DFT results

ScCo2B2 (space group I4/mmm) by r2SCAN → volume 10.1 Å³/atom
Na3HfNbSi3O12 (space group Cc) by r2SCAN → volume 13.0 Å³/atom
InFe2Sc6 (space group Immm, orthorhombic) by r2SCAN → volume 21.0 Å³/atom
VMg2O3 (space group P-3m1, trigonal) by r2SCAN+U → volume 9.5 Å³/atom
AlGd3O (space group P4/mbm, tetragonal) by r2SCAN → volume 22.2 Å³/atom
Mn4KSe8 (space group R-3m, rhombohedral) by r2SCAN → volume 28.3 Å³/atom
Al4CON2 (space group I-42m, tetragonal) by r2SCAN → volume 10.8 Å³/atom
La4As3S (space group Cmmm, orthorhombic) by LDA → volume 26.9 Å³/atom
La4O4SeS2 (space group Amm2, orthorhombic) by r2SCAN → volume 20.6 Å³/atom
Bi4Ru6O19 (space group P1) by r2SCAN → volume 12.5 Å³/atom
Ni2CaSi2 (space group I4/mmm, tetragonal) by r2SCAN → volume 15.1 Å³/atom
CaCr(PO4)2 (space group C2/m) by r2SCAN+U → volume 11.7 Å³/atom
MgNa2GeTe4 (space group I-42m, tetragonal) by r2SCAN → volume 30.1 Å³/atom
Ba2Ag2ThSe5 (space group C2/m) by r2SCAN+rVV10 → volume 28.5 Å³/atom
Ag2HgGeS4 (space group Pna21) by r2SCAN → volume 23.2 Å³/atom
Ti2CuO5 (space group C2/c, monoclinic) by r2SCAN → volume 10.5 Å³/atom
InAlO3 (space group Pnma) by r2SCAN → volume 9.8 Å³/atom
Ir3Ni7 (space group C2/m, monoclinic) by r2SCAN → volume 11.8 Å³/atom
YAlGe (space group Cmcm) by r2SCAN → volume 20.3 Å³/atom; vs lab value: volume 20.31 Å³/atom (diffraction)
AlScO3 perovskite (space group Pnma, orthorhombic) by r2SCAN+rVV10 → volume 9.2 Å³/atom; vs lab value: volume 9.30 Å³/atom (diffraction)
ZnV2C MAX phase by r2SCAN → volume 11.8 Å³/atom
InIrSc2 (space group P4/mmm, tetragonal) by r2SCAN → volume 19.6 Å³/atom
Ag2InGaTe4 (space group I-4) by r2SCAN+rVV10 → volume 31.8 Å³/atom
Ga2Mg2Se2S3 (space group P1, triclinic) by r2SCAN → volume 23.6 Å³/atom